DFT results

PBE run on Al8Mn4Y in I4/mmm finished: net moment = 0.0 μB/atom
PBEsol run on FePt in P-6m2 finished: net moment = 1.6 μB/atom; vs experiment: FePt (P4/mmm): net moment 1.7 μB/atom
LDA run on Co2RhRu in P3m1, +1.5% biaxial strain parallel to (0001), zero out-of-plane strain finished: net moment = 0.7 μB/atom
r2SCAN run on L12 Fe3Ni in Pm-3m finished: net moment = 2.3 μB/atom